r2SCAN run on Co2Cu5Ni5 (C2/m), +1.5% biaxial strain in the (001) plane (remark: doubtful: the average over energy may be far from the value at the Fermi level itself, and can even change the other way) finished: DOS within ~0.4 eV of E_F = 0.851 states/eV per atom
r2SCAN run on orthorhombic BaCd3O4 (#65) finished: V/N = 18 Å³ per atom
MS1 run on Bi12TiO20 (I23) finished: calculated energy band gap = 2.7 eV [experiment: band gap = 3.1 eV (optical absorption edge)]
PET-MAD-S 1.6 (machine-learned potential) run on InAt (Fm-3m) finished: V/N = 43 Å³ per atom
WC run on EuGe2-type BaSi2, [1-100] axis strained uniaxially by -1% finished: DOS within ~0.2 eV of E_F = 0.326 states/eV per atom, average Fermi velocity = 5.699 10⁵ m/s, strain energy per atom = 0.756 meV atom⁻¹, axial stress under uniaxial loading (tensile positive) = -0.897 GPa
PET-OMat-S (machine-learned potential) run on triclinic InPd4BiSb2 (#1) finished: VRH shear modulus G = 23.06 GPa, Hill-averaged Young's modulus = 63.83 GPa, ω_max(Γ) of the simulation cell = 191.9 cm^-1, energy relative to the Imm2 ordering = -8.483 meV atom⁻¹, Hill-averaged Poisson ratio = 0.384, aggregate compressional wave velocity V_P = 3.575 km s⁻¹
PET-OMat-S (machine-learned potential) run on tetragonal NiGe2SeTe2 (#139) (remark: not the ground state; without LO-TO splitting) finished: ω_max(Γ) = 199 cm^-1
rVV10 run on rhombohedral YAgSe2 (#166) finished: lowest optical-branch frequency at the BZ center (negative for an imaginary mode) = 50.07 cm^-1
r2SCAN run on tetragonal TiMo2Cu (#99) finished: V/N = 15 Å³ per atom
HSE06 run on trigonal GeC (#156), at a pressure of 4 GPa finished: V/N = 12 Å³ per atom
LDA run on C16H11IO (P1) (remark: doubtful: it includes the strain energy of another functional's geometry) finished: enthalpy of formation = -0.1 eV per atom
LAK run on 1T-PdSe2 (#164) (remark: doubtful: it relaxed to a cell whose proportions differ from the given one's by over 8%) finished: DOS within ~0.2 eV of E_F = 0.287 states/eV per atom, average Fermi velocity = 3.472 10⁵ m/s
r2SCAN run on trigonal BaSiV2O8 (#164) finished: enthalpy of formation = -2.9 eV per atom
LDA+SOC run on cubic Re3Ir (#221), (001) in-plane biaxial strain of -1% finished: DOS within ~0.2 eV of E_F = 0.728 states/eV per atom, average Fermi velocity = 5.367 10⁵ m/s
r2SCAN run on trigonal SrAlGeH (#156), (10-10) in-plane biaxial strain of +1% (remark: doubtful: the cell may not be fully relaxed; without LO-TO splitting) finished: ω_max(Γ) = 1301 cm^-1 [experiment: unstrained SrAlGeH (P3m1): highest zone-centre phonon = 1220 cm⁻¹ (powder, FT-IR absorption in a KBr pellet)]
HSE06+D3 run on triclinic C3H7PO2 (#2), at a pressure of 2 GPa finished: calculated minimum vertical band gap = 5.439 eV, hole eff. mass (directional harmonic avg.) = 1.887 m₀
HSE12s run on NpBi (Fm-3m) finished: calculated energy band gap = 0.0 eV
HSE06 run on orthorhombic ordered Hg0.25Zn0.75S (#38), Imm2 ordered phase finished: calculated energy band gap = 2.1 eV
BEEF-vdW run on orthorhombic Hf3Co2Ru2Si5 (#25) finished: enthalpy of formation = -0.5 eV per atom
r2SCAN+rVV10 run on C16H8Br2N2O2 (P21/c) finished: hole eff. mass (directional harmonic avg.) = 4.164 m₀
PET-OMat-S (machine-learned potential) run on hexagonal ScTl3C3 (#194) (remark: without LO-TO splitting) finished: ω_max(Γ) = 511 cm^-1
BEEF-vdW run on orthorhombic RuW3Ni2Ag2Al8 (#69) finished: DOS within ~0.4 eV of E_F = 0.459 states/eV per atom
PET-MAD-S 1.6 (machine-learned potential) run on TaW2Mo3 (I4/mmm) (remark: without LO-TO splitting) finished: ω_max(Γ) = 229 cm^-1
HLE17 run on cubic ZrIrCuAl (#215) finished: R at 589 nm = 46.85 %, n(589 nm) = 3.915, extinction coefficient at 589 nm = 2.303, n(193 nm) = 1.408, extinction coefficient at 193 nm = 2.588